Computed values

Task: estimate the RPBE result for rhombohedral Ru$_{2}$PtPdSi$_{8}$ (ruthenium platinum palladium silicide) [R3m] (at a pressure of 6 GPa) (remark: doubtful: the average over energy may be far from the value at the Fermi level itself, and can even change the other way).
Answer: near-Fermi-level density of states (DOS, window half-width ≈ 0.4 eV) 0.335 states/eV per atom

Q: What does WC give for orthorhombic AlAs (aluminum arsenide) [Cmcm]?
A: The near-Fermi-level density of states (DOS, window half-width ≈ 0.4 eV) is 0.355 states/eV per atom.

Q: What does PBE+D3(BJ) give for orthorhombic Ta$_{2}$NbMoSe$_{8}$ (tantalum niobium molybdenum selenide) [Imm2] (remark: doubtful)?
A: The near-Fermi-level density of states (DOS, window half-width ≈ 0.4 eV) is 0.582 states/eV per atom.

Task: estimate the WC result for monoclinic As$_{8}$Ge$_{3}$HfSiSn [Pm].
Answer: near-Fermi-level density of states (DOS, window half-width ≈ 0.4 eV) 0.335 states/eV per atom

Q: What does WC give for FeCoNi2 [Pmm2] (+0.8% biaxial strain in the (010) plane)?
A: The near-Fermi-level density of states (DOS, window half-width ≈ 0.4 eV) is 0.808 states/eV per atom, the spin polarisation in the vicinity of the Fermi level is -50.38 % and the highest spin magnetic moment among all atomic sites is 2.839 μ_B.

Q: What does DFT-LDA give for cubic intermetallic MnAu [Pm-3m]?
A: The near-Fermi-level density of states (DOS, window half-width ≈ 0.4 eV) is 0.677 states/eV per atom and the highest spin magnetic moment among all atomic sites is 3.479 μ_B.
Measurements on MnAu (phase not stated) find an ordered moment of 4.6 μB (for Mn, neutron diffraction).

Task: estimate the rSCAN result for hexagonal NbMoN$_{2}$ (niobium molybdenum nitride) [P-6].
Answer: near-Fermi-level density of states (DOS, window half-width ≈ 0.4 eV) 0.453 states/eV per atom

Q: What does DFT (PBEsol) give for trigonal Al$_{5}$InN$_{5}$P [P3m1]?
A: The near-Fermi-level density of states (DOS, window half-width ≈ 0.4 eV) is 0.102 states/eV per atom.

Task: estimate the DFT (PBE) result for orthorhombic NbW$_{2}$MoS$_{8}$ (niobium tungsten molybdenum sulfide) [Pmm2] (+2% equibiaxial strain in (010)).
Answer: near-Fermi-level density of states (DOS, window half-width ≈ 0.4 eV) 0.221 states/eV per atom

Task: estimate the DFT (PBE) result for Re3MoO12 [Im-3m] (remark: doubtful).
Answer: near-Fermi-level density of states (DOS, window half-width ≈ 0.4 eV) 0.189 states/eV per atom

Q: What does PBE+D3(BJ) give for orthorhombic VW$_{2}$NbS$_{8}$ (vanadium tungsten niobium sulfide) [Pmm2] (+2% axial strain along [100] at fixed cross-section)?
A: The near-Fermi-level density of states (DOS, window half-width ≈ 0.4 eV) is 0.298 states/eV per atom, the spin polarisation in the vicinity of the Fermi level is -16.90 %, the E(ε) − E(0) is 4.151 meV atom⁻¹ and the uniaxial stress (tension positive) is 3.959 GPa.

Q: What does rev-vdW-DF2 give for orthorhombic FeP (iron phosphide) [Pnma] (constrained to the FeAs lattice)?
A: The near-Fermi-level density of states (DOS, window half-width ≈ 0.4 eV) is 0.621 states/eV per atom and the highest spin magnetic moment among all atomic sites is 1.075 μ_B.
In experiments on unstrained FeP (MnP-type orthorhombic, helimagnetic, Pnma), the ordered moment is 0.37 μB (for Fe, neutron diffraction).

Task: estimate the DFT (PBEsol) result for hexagonal TaW$_{3}$C$_{2}$ (tantalum tungsten carbide) [P6$_{3}$/mmc] (at a pressure of 4 GPa).
Answer: near-Fermi-level density of states (DOS, window half-width ≈ 0.4 eV) 0.660 states/eV per atom

Task: estimate the LDA (VWN) result for cubic CuF$_{3}$Rb.
Answer: near-Fermi-level density of states (DOS, window half-width ≈ 0.4 eV) 0.345 states/eV per atom

Q: What does r2SCAN+rVV10 give for HfZrTaNbS8 [P2/m] (remark: doubtful)?
A: The near-Fermi-level density of states (DOS, window half-width ≈ 0.4 eV) is 0.356 states/eV per atom.

Task: estimate the DFT (PBEsol) result for TaNbC2 [P-6].
Answer: near-Fermi-level density of states (DOS, window half-width ≈ 0.4 eV) 0.589 states/eV per atom

Task: estimate the r2SCAN+D3(BJ) result for ReMo3S6Se2 [P3m1].
Answer: near-Fermi-level density of states (DOS, window half-width ≈ 0.4 eV) 0.234 states/eV per atom

Task: estimate the LAK result for TaNbP2 [P-6].
Answer: near-Fermi-level density of states (DOS, window half-width ≈ 0.4 eV) 0.366 states/eV per atom

Q: What does SCAN give for Ga6SbBi5 [Pmm2]?
A: The near-Fermi-level density of states (DOS, window half-width ≈ 0.4 eV) is 0.110 states/eV per atom.

Q: What does DFT (PBEsol) give for orthorhombic intermetallic Fe$_{14}$CoNi [Cmmm] (+2% (001) biaxial strain, out-of-plane dimension fixed)?
A: The near-Fermi-level density of states (DOS, window half-width ≈ 0.4 eV) is 0.891 states/eV per atom, the spin polarisation in the vicinity of the Fermi level is -3.73 %, the highest spin magnetic moment among all atomic sites is 2.497 μ_B and the mean in-plane stress σ$_{∥}$ (positive = tensile) is 8.090 GPa.

Task: estimate the DFT (PBEsol) result for orthorhombic CuSi$_{4}$ (copper silicide) [Ccce].
Answer: near-Fermi-level density of states (DOS, window half-width ≈ 0.4 eV) 0.327 states/eV per atom

Q: What does PBEsol+SOC give for hexagonal intermetallic SrLiSn [P6$_{3}$/mmc] (+0.5% equibiaxial strain in (0001)) (remark: doubtful)?
A: The near-Fermi-level density of states (DOS, window half-width ≈ 0.4 eV) is 0.225 states/eV per atom.

Q: What does DFT (PBEsol) give for rhombohedral Sb (remark: doubtful)?
A: The near-Fermi-level density of states (DOS, window half-width ≈ 0.4 eV) is 0.164 states/eV per atom.

Q: What does r2SCAN+D3(BJ) give for orthorhombic AsBi$_{5}$GaIn$_{5}$ [Pmm2] (remark: doubtful: the average over energy may be far from the value at the Fermi level itself, and can even change the other way)?
A: The near-Fermi-level density of states (DOS, window half-width ≈ 0.4 eV) is 0.292 states/eV per atom.